Within r2SCAN, Mn4Te3Se (I-42m, No. 121) is found to have a cell volume per atom of 29.6 Å3/atom.
BaSrScTaO6 (I-4, No. 82) was studied in HSE06, where its cell volume per atom equals 13.5 Å3/atom.
ScZrP2 (R-3m, No. 166) was studied in r2SCAN, where its cell volume per atom equals 18.6 Å3/atom.
Cu2SiSe3 (Cc, No. 9) was studied in PBE, where its cell volume per atom equals 21.3 Å3/atom.
Within r2SCAN, Ba3SrNd2Zn12 (Imm2) is found to have a cell volume per atom of 24.8 Å3/atom.
Within PBE, titanium monosilicide (TiSi) (Pm-3m, No. 221) is found to have a cell volume per atom of 15.1 Å3/atom.
Zr2As (I4/mcm, No. 140) was studied in r2SCAN, where its cell volume per atom equals 19.8 Å3/atom.
Zr2Co (I4/mcm, No. 140) was studied in r2SCAN, where its cell volume per atom equals 18.4 Å3/atom. Experimentally, it has a volume of 18.62 Å³/atom (diffraction).
NiGeTe (Pca21) was studied in r2SCAN, where its cell volume per atom equals 18.6 Å3/atom.
Within r2SCAN, La3TlC (Pm-3m) is found to have a cell volume per atom of 28.8 Å3/atom.
Within PBE, CrHf(BO3)2 (P-1, No. 2) is found to have a cell volume per atom of 10.6 Å3/atom.
Within r²SCAN+U, Ag3CoCl8 (R-3, No. 148) is found to have a cell volume per atom of 25.3 Å3/atom.
OsBi4Br2 (I4/m, No. 87) was studied in PBE, where its cell volume per atom equals 36.8 Å3/atom.
Within r2SCAN, yttrium arsenate (YAsO4) (P4/nbm, No. 125) is found to have a cell volume per atom of 11.6 Å3/atom. Experiment gives YAsO4 (I41/amd) a volume of 12.40 Å³/atom (diffraction).
BaSrYPaO6 (R3, No. 146) was studied in r2SCAN, where its cell volume per atom equals 16.3 Å3/atom.
CsZnVF6 (Imma, No. 74) was studied in r2SCAN, where its cell volume per atom equals 15.7 Å3/atom.
Within r2SCAN, MoIrSi (Pnma, No. 62) is found to have a cell volume per atom of 14.2 Å3/atom.
Within PBE, half-Heusler DyPdSb is found to have a cell volume per atom of 23.9 Å3/atom.
Within r²SCAN+U, CsCoO2 (C2, No. 5) is found to have a cell volume per atom of 18.1 Å3/atom.
Within r2SCAN, Ag2FeIO6 (P21/c) is found to have a cell volume per atom of 11.5 Å3/atom.
SrMnIrO6 (P312, No. 149) was studied in r²SCAN+U, where its cell volume per atom equals 13.3 Å3/atom.
lithium orthotitanate (Li4TiO4) (Fmm2, No. 42) was studied in r2SCAN, where its cell volume per atom equals 10.1 Å3/atom.
Pb2Mg5Se7 (R-3m) was studied in r2SCAN, where its cell volume per atom equals 23.0 Å3/atom.
Gd2MnFeC4 (P-4m2, No. 115) was studied in r2SCAN, where its cell volume per atom equals 12.2 Å3/atom.